Computed values

With GFN1-xTB (tight binding), we obtain for wurtzite gallium phosphide (biaxial ε_∥ = -0.8%, (101̄0) plane) an elastic strain energy of 1.303 meV atom⁻¹ and an average in-plane stress (σ_xx + σ_yy)/2 (tensile > 0) of -1.174 GPa. With GFN1-xTB (tight binding), we obtain for an atomically thin sheet of molybdenum disulfide a computed bandgap energy of 1.24 eV. With DFT (r2SCAN), we obtain for Ti3P-type Ta₃Si (-1.6% strain applied along the [001] axis) a lattice parameter a of 10.22 Å, a lattice parameter c of 5.109 Å, a D_calc of 14.22 g/cm³, an average nearest-neighbor distance ⟨d_NN⟩ of 2.572 Å, a min. Ta–1NN distance of 2.562 Å and a distance from Ta to its farthest first-shell neighbor of 3.216 Å. As measured, unstrained Ta3Si (PTi3 type, P42/n) has a = 10.193, c = 5.175 Å and a density of 14.11 g/cm³. Calculations on LiMg₁₄SbO₁₆ (P4/mmm) with DFT (PBEsol) yield a computed bandgap energy of 1.47 eV. With DFT (PBEsol), we obtain for Hg4S3Te (I-42m) a cell volume per atom of 27.6 A^3/atom. With DFT (PBEsol), we obtain for Ge3N4 (I-43d) (remark: without LO-TO splitting) a maximum zone-center phonon frequency (no LO-TO splitting) of 834 1/cm. In experiments on Ge3N4 (Fd-3m), the highest zone-centre phonon is 856 cm⁻¹ (powder, Raman spectroscopy). Calculations on SbGa₃Al₂N₆ (Cm) with DFT (LDA) (remark: doubtful: it includes the strain energy of another functional's geometry) yield a formation energy from the elements of -0.70 eV atom⁻¹. Calculations on ε-iron monosilicide (at 16 gigapascals) with GW (G₀W₀@PBE) (remark: doubtful: the step to a band edge, which was taken from another method's bands, may not hold here) yield a computed lowest direct bandgap of 0.188 eV. Experiment gives FeSi (cubic FeSi (B20), P213) at ambient pressure a smallest direct gap of 0.07 eV (single crystal, 7 K, spectroscopic ellipsometry). With rVV10, we obtain for GeSb₂S₄ (R3̄m) a cell volume per atom of 23.4 A^3/atom. Calculations on CaBi2Pb (P4/mmm) (-0.5% uniaxial strain along [100]) with DFT (r2SCAN) yield a DOS near E_F (about ±0.2 eV) of 0.524 states/eV per atom, an avg. Fermi velocity v_F of 7.344 10⁵ m/s, an elastic strain energy of 0.080 meV atom⁻¹ and a uniaxial tensile stress (negative in compression) of -0.095 GPa. Calculations on MnCo2Ge (Fm-3m) with DFT (LDA) yield a total magnetic moment per atom of 1.25 μ_B/atom. As measured, it has a saturation moment per atom of 1.246 μB (L21 Heusler, 5 K, SQUID magnetometry). Calculations on BaCaZr₂O₆ (Imm2) with DFT (PBEsol) yield a lattice parameter a of 5.852 Å, a lattice parameter b of 8.143 Å, a lattice parameter c of 5.804 Å, a D_calc of 5.473 g/cm³, an average nearest-neighbor distance ⟨d_NN⟩ of 2.169 Å and a min. Zr–1NN distance of 2.070 Å. With vdW-DF, we obtain for θ-tantalum nitride a cell volume per atom of 11.2 A^3/atom. In experiments on it, the volume is 10.78 Å³/atom (diffraction). With PET-OMat-S (machine-learned potential), we obtain for Hf₄Ti₂SiGeO₁₆ (P4̄m2) a cell volume per atom of 11.9 A^3/atom. With PET-MAD-S 1.6 (machine-learned potential), we obtain for Na₄SbNbAs₄ (I222) a cell volume per atom of 27.9 A^3/atom. With PBE0@PBE, we obtain for kotoite (Mg₃B₂O₆) (biaxial ε_∥ = -4.5%, (010) plane) a computed lowest direct bandgap of 8.446 eV. Calculations on TiTaC2 (P4/mmm) with DFT (r2SCAN) yield a cell volume per atom of 10.7 A^3/atom. With PBE+D3(BJ), we obtain for InAgO (Cmme) (at 6 gigapascals) a cell volume per atom of 16.6 A^3/atom. Calculations on Ga₂AlAs₃ (Cm) (ε = -1.5% along [100], all other strain components zero) with PW91 yield a computed lowest direct bandgap of 0.602 eV. With PBE+U, we obtain for Ca₃Mn₂TiO₈ (P1) a highest spin magnetic moment among all atomic sites of 3.880 μ_B. Calculations on In₂GaPSb₂ (Imm2) with mBJ (remark: doubtful: so small a gap may close between the k-points) yield a computed bandgap energy of 0.08 eV. With LAK, we obtain for RuRh (C2) (at 4 gigapascals) a DOS near E_F (about ±0.2 eV) of 0.907 states/eV per atom. Calculations on perovskite lanthanum lutetium oxide with DFT (PBE) yield a m_e* of 2.23 m_0. Calculations on carbon (Fd3̄m) with PBEsol0 yield a computed bandgap energy of 5.98 eV. In experiments on it, the band gap is 5.48 eV (diamond, CVD).